Simulation summary

Y2Cu2Sn (P4/mbm)
functional: DFT-r2SCAN
formation energy: -0.49 eV per atom

Tl2GeTeO6 (R3)
functional: the RPA on parting layers (on PBEsol's orbitals, with r²SCAN+rVV10's spacing and relaxation)
exfoliation energy by the RPA: 8.2 meV/Å²

Ir17La27Ru (P1)
functional: DFT-r2SCAN
formation energy: -0.70 eV per atom

Nb2O8ZnZr (P2)
functional: DFT-r2SCAN
theoretical band gap: 3.44 eV

BHfRh3 (Pm-3m), (211) surface
functional: r²SCAN+rVV10
surface energy: 2.75 J/m²

C2Ti3 MXene (P63/mmc), (0001) surface
functional: DFT-r2SCAN
surface energy: 1.73 J/m²

GaS (R-3m), (0001) surface
functional: r²SCAN+rVV10
semilocal electron affinity: 3.91 eV
semilocal ionisation energy: 5.79 eV
expt.: GaS (P63/mmc): ionisation energy = 6.5 eV (ultraviolet photoemission in ultrahigh vacuum)

Cr15O88PoTa16 (R3m)
functional: DFT-HSE06
theoretical band gap with spin-orbit coupling: 2.71 eV

GaNbZn2 (P4/mmm)
functional: r²SCAN+rVV10
formation energy: -0.33 eV per atom

ordered Hg0.75Cd0.25S (I-42m), (114) surface
functional: r²SCAN+rVV10
surface energy: 0.41 J/m²

Ba16Zr12Ti3SiO48 (I4mm), (001) surface
functional: DFT-r2SCAN
remark: may be polar
surface energy: 1.15 J/m²

TlIn3S5 (C2/m), (201) surface
functional: DFT-r2SCAN
ionization potential: 6.08 eV

Cu4K2Se9Y4 (C2/m)
functional: DFT-r2SCAN
electronic permittivity by r2SCAN: 7.18

Ba2S3Zn (Pnma)
functional: DFT-r2SCAN
electronic permittivity by r2SCAN: 5.01

Ni2PdSi4 (R-3m), (10-11) surface, ISPIN = 1
functional: DFT-r2SCAN
surface energy: 1.52 J/m²

niobium hemicarbide (P-3m1), (01-11) surface, slab: large
functional: RPBE
adsorption energy of O by RPBE: -2.81 eV